{"formula": "Hf2ZrCN2", "sg": "P-3m1, trigonal", "xc": "PBEsol", "bulk modulus [GPa]": 267}
{"formula": "B1 lithium fluoride", "case": "+1% uniaxial strain along [001]", "xc": "PBE", "total energy per atom referenced to zero strain [meV atom⁻¹]": 0.205, "uniaxial stress σ (positive in tension) [GPa]": 0.792}
{"formula": "B2 RuGa", "xc": "PBEsol", "DOS near EF (about ±0.2 eV) [states/eV per atom]": 0.888, "⟨vF⟩ [10⁵ m/s]": 4.823, "arithmetic mean of the Voigt and Reuss shear moduli [GPa]": 103.3, "E_Hill [GPa]": 269.1, "elastic tensor component C11 [GPa]": 330.7, "elastic tensor component C12 [GPa]": 175.3}
{"formula": "VNbN2", "sg": "P-6m2, hexagonal", "xc": "PBEsol", "DOS near EF (about ±0.2 eV) [states/eV per atom]": 0.156, "⟨vF⟩ [10⁵ m/s]": 2.428, "direction-averaged Drude plasma frequency [eV]": 1.604, "basal-plane Drude plasma energy ħω_p [eV]": 1.739, "⟨ρλ⟩ (orientational average) [10⁻¹⁶ Ω m²]": 51.17, "(ρλ)_ab [10⁻¹⁶ Ω m²]": 44.62}
{"formula": "AuInSn", "sg": "P4/nmm, tetragonal", "xc": "r2SCAN", "density ρ [g/cm³]": 9.734, "average nearest-neighbor distance [Å]": 2.873, "lattice parameter a [Å]": 4.685, "c lattice constant [Å]": 6.691, "avg. NN distance at the Sn site (4 neighbors) [Å]": 2.895}
{"formula": "delafossite CuScO2", "sg": "R-3m", "xc": "PBEsol", "density ρ [g/cm³]": 4.651, "average nearest-neighbor distance [Å]": 1.889, "lattice parameter a [Å]": 3.201, "c lattice constant [Å]": 16.96, "avg. NN distance at the Sc site (6 neighbors) [Å]": 2.106, "expt.": "a = 3.223, c = 17.071 Å (3-layer polytype, powder X-ray diffraction)"}
{"formula": "L11 PtCu", "sg": "R-3m, rhombohedral", "xc": "MACE-MPA-0 (machine-learned potential)", "formation energy from the elements [eV/atom]": -0.17}
{"formula": "MoCo2Al", "sg": "P4/mmm, tetragonal", "xc": "LDA", "formation energy from the elements [eV/atom]": -0.35}
{"formula": "CsCl-type ZrRu", "xc": "PBE", "DOS near EF (about ±0.2 eV) [states/eV per atom]": 0.317, "⟨vF⟩ [10⁵ m/s]": 6.596, "arithmetic mean of the Voigt and Reuss shear moduli [GPa]": 79.59, "E_Hill [GPa]": 208.9, "elastic tensor component C11 [GPa]": 334.6, "elastic tensor component C12 [GPa]": 111.6}
{"formula": "InGaN2", "sg": "P3m1, trigonal", "xc": "PBEsol", "Debye temperature derived from elastic moduli [K]": 460.5}
{"formula": "C54 titanium disilicide", "sg": "Fddd, orthorhombic", "case": "+1.5% uniaxial strain along [010]", "xc": "PBEsol", "DOS near EF (about ±0.2 eV) [states/eV per atom]": 0.366, "direction-averaged Drude plasma frequency [eV]": 5.143, "⟨ρλ⟩ (orientational average) [10⁻¹⁶ Ω m²]": 12.06, "total energy per atom referenced to zero strain [meV atom⁻¹]": 3.076, "uniaxial stress σ (positive in tension) [GPa]": 4.723, "expt.": "unstrained TiSi2 (Fddd): plasma energy 4.2 eV (optical)"}
{"formula": "ZrW2", "sg": "Fd-3m", "case": "+0.5% biaxial strain in the (110) plane", "xc": "PBEsol", "electron-phonon coupling parameter": 0.218, "electron mean free path at 300 K [nm]": 13.98}